ordered Ga$_{0.5}$Al$_{0.5}$Se$_{0.875}$S$_{0.125}$ in P3m1, +4.5% isotropic strain within the (0001) plane by HISS => calculated minimum direct energy gap 1.272 eV
NiPt$_2$W$_3$ in P4/mmm by DFT-LDA => volume 14.0 Å³/atom
C$_8$H$_5$ClN$_4$ in P-1 by rVV10 (remark: without LO-TO splitting) => ω$_{max}$(Γ) 3125 cm^-1
Pb4Sn3S6Se in Cm by SG4 => formation enthalpy -0.47 eV/atom
B$_6$Co$_{21}$Mn$_2$ in Fm-3m, external pressure of 6 GPa by PET-OMat-S (machine-learned potential) => volume 9.4 Å³/atom
NiRu$_2$Ti in I-4m2 by GAM => formation enthalpy -0.17 eV/atom
ordered Sr$_{0.5}$Ca$_{0.5}$Pt$_3$Al$_2$ in P6/mmm by r²SCAN => formation enthalpy -1.12 eV/atom
Ba2IrCuGa4 in Amm2 by r²SCAN => mass density 7.283 g/cm³, average nearest-neighbor distance ⟨d$_{NN}$⟩ 2.702 Å, cell parameter a 7.298 Å, b lattice parameter 4.174 Å, cell length c 12.11 Å, ⟨d⟩ from the Ga site to its 6 NNs 2.664 Å
C$_8$H$_{10}$P$_2$ in P2$_1$/c by HSE06+D3(BJ) => calculated minimum direct energy gap 4.567 eV
MnPd in P4/mmm, at 6 GPa by GGA-PBEsol (remark: not the ground state) => net magnetic moment μ 2.14 μB per atom
Cs$_3$NbO$_8$ in I-42m, same cell size and shape as Rb$_3$NbO$_8$ by MACE-MPA-0 (machine-learned potential) => bulk elastic modulus 56 GPa
GeInP in R3m by PET-OMAD-S (machine-learned potential) => volume 22.2 Å³/atom
PS$_2$Sc$_4$Se in P2/m, +2% isotropic strain within the (100) plane by DFT-LDA => density of states within about 0.2 eV of the Fermi energy 0.465 states/eV per atom
titanite-type CaO$_5$Si$_2$ in C2/c by HSE => calculated minimum direct energy gap 7.171 eV
O$_2$Sn in Fd-3m by HSE12s => calculated bandgap 4.02 eV; vs experiment: O2Sn (phase not stated): band gap 3.5 eV (before swift heavy ion irradiation)
AuPPd$_5$ in P4/mmm by GGA-PBEsol => bulk elastic modulus 194 GPa
Mg8SeTe7 in Pmm2 by GGA-PBEsol => average electron effective mass 0.18 m0
ordered Mg$_{0.5}$Cd$_{0.25}$Hg$_{0.25}$Te in I-4, +3% isotropic strain within the (001) plane by TASK => average electron effective mass 0.25 m0
Cl$_2$CuO$_2$Sr$_2$ in I4/mmm, uniaxial strain ∥ [110]: +1% by DFT-LDA => calculated bandgap 0.00 eV; vs experiment: unstrained Cl2CuO2Sr2 (I4/mmm): optical gap 2.0 eV (roughly, at the peak of the charge-transfer exciton, at an unstated temperature, from the optical absorption spectrum)
BaPd$_2$Sb$_2$Zr in P-3m1, +3% isotropic strain within the (0001) plane by HSE => density of states within about 0.2 eV of the Fermi energy 0.280 states/eV per atom
CuZr in Cmcm by GGA-PBEsol => density of states within about 0.2 eV of the Fermi energy 0.967 states/eV per atom, average band velocity magnitude at E$_F$ 2.349 10⁵ m/s, E − E(Cm) 5.84 meV/atom
Rh7Sn3 in C2/m, +3% uniaxial strain along [010], other dimensions held by r²SCAN => density of states within about 0.2 eV of the Fermi energy 0.675 states/eV per atom, energy relative to the unstrained structure 11.53 meV/atom, uniaxial stress (tension positive) 7.813 GPa
Zr3Se2 in I4/mmm by HSE06+D3(BJ) => calculated bandgap 0.00 eV
NaAlSe2 in I-42d by HSE => calculated minimum direct energy gap 3.717 eV, directionally averaged hole effective mass (harmonic mean) 0.619 m0